DFT results

tetragonal Sr16Ti7IrO31F (space group P4mm) | r2SCANh | calculated band gap E_g: 1.63 eV
Li2CaO2 (space group P-3m1) | PBE0 | mean atomic volume: 10.4 Å³/atom
cubic Ti6NiPd (space group F4132) | r2SCAN meta-GGA | bulk modulus B: 137 GPa
monoclinic FeGa7(BAs4O16)(AsO4)5 (space group C2) | r2SCAN+U (remark: the magnetic order is undecided) | highest magnetic moment on any atom: 3.84 μB
stillwellite-type CaBPO5 | r2SCAN meta-GGA | mean atomic volume: 10.6 Å³/atom [measured: volume = 10.65 Å³/atom (diffraction)]
Ba4As2Te (space group I-42d), neutral Te vacancy | r2SCAN+rVV10 | total magnetic moment change ΔM upon vacancy formation: 0.00 μB
triclinic ThP2O7 (space group P1) | r2SCAN meta-GGA | mean atomic volume: 17.2 Å³/atom
tetragonal MnFe5Al2 (space group P-4m2) | r2SCAN meta-GGA | magnetic moment per atom: 1.88 μB/atom
YScC (space group F-43m) | r2SCAN meta-GGA | highest magnetic moment on any atom: 0.06 μB | magnetization: 0.09 T | absolute spin polarisation at the Fermi level: 5 %
orthorhombic LiCaCuSi(021) (space group Pmmn) | r2SCAN meta-GGA | γ_surf: 0.79 J/m2
BaCuGa (space group P63/mmc), (10-13) surface | r2SCAN meta-GGA | workfunction: 2.47 eV
orthorhombic ScMgGe2 (space group Cmcm) | r2SCAN meta-GGA | E_form: -0.39 eV per atom
orthorhombic Ta4SbSe (space group Pmma) | r2SCAN meta-GGA | magnetic moment per atom: 0.00 μB/atom
monoclinic Fe4CoSb2Te2 (space group Cm) | r2SCAN meta-GGA | calculated band gap E_g: 0.00 eV
monoclinic Ti10O19 (space group C2/m) | r2SCAN meta-GGA | bulk modulus B: 185 GPa
cubic BaSrPdTiO6 (space group F-43m) | r2SCAN+rVV10 | density: 6.41 g/cm³ | energy relative to the most stable decomposition products: 40 meV/atom | atomization energy per atom: 5.65 eV per atom
Mo3Sb2O12 (space group Pbcn) | HSE06 hybrid DFT | calculated minimum direct energy gap: 4.07 eV
rhombohedral MoSi2P4 (space group R3m) | HSE06 hybrid DFT | calculated minimum direct energy gap: 0.95 eV | calculated electronic band gap E_g with SOC included: 0.83 eV
tetragonal Sr10Ca2Ga4Al10O32Te (space group I-4), Be_{Al} defect | derived from HSE06, and from the study of a defect (r2SCAN, against HSE06's band edges, with one trapped carrier's self-interaction removed) | energy distance of the dopant acceptor level from the valence or conduction band edge, whichever is closer: 1.16 eV
orthorhombic Sr2NbO4 (space group Cmce) | r2SCAN meta-GGA | density: 5.39 g/cm³ | energy relative to the most stable decomposition products: 28 meV/atom | atomization energy per atom: 6.10 eV per atom | density of states at the Fermi level: 0.23 per eV per atom
tetragonal KPtIn3 (space group P4/nmm) | r2SCAN+rVV10 | E_form: -0.30 eV per atom
trigonal In4Ga8O15(AsO4)2 (space group P321) | r2SCAN+rVV10 | E_form: -1.85 eV per atom
tetragonal Sc2TcSi2 (space group P4/mbm) | r2SCAN meta-GGA | average energy of a set of vacancies: 2.76 eV
monoclinic Ca4Al2Sb2Se3 (space group C2/m) | HSE06 hybrid DFT | calculated minimum direct energy gap: 1.66 eV | calculated electronic band gap E_g with SOC included: 1.06 eV
orthorhombic ThNi (space group Cmcm), elements: metals | r2SCAN meta-GGA (remark: another defect is cheaper) | minimum site-exchange energy of two unlike atoms: 4.55 eV
tetragonal NaSr2Co8Be6Si2 (space group P4/mmm) | r2SCAN meta-GGA | G-modulus: 33 GPa | Young modulus: 79 GPa
monoclinic CsAsSe2 (space group C2/c) | r2SCAN meta-GGA | bulk modulus B: 12 GPa
monoclinic Ba4Ta2S9 (space group C2/c) | r2SCAN meta-GGA | density: 4.73 g/cm³ | energy relative to the most stable decomposition products: 11 meV/atom
RbAl6Si2F27 (space group R32) | HSE06 hybrid DFT | calculated band gap E_g: 9.41 eV
orthorhombic Li9Mg8Ni2(010) (space group Cmmm), ISPIN = 1 | r2SCAN meta-GGA | workfunction: 3.01 eV
monoclinic SbO2(OH)·H2O (space group Pc) | r2SCAN+rVV10 | mean atomic volume: 8.4 Å³/atom
NaCa3AlAs2Se2 (space group C2/c) | an optimally tuned hybrid (PBE-based) | short-range HFX fraction α_SR (tuned): 31.7 % | second central moment of the Wannier function used in the tuning procedure: 3.05 Å²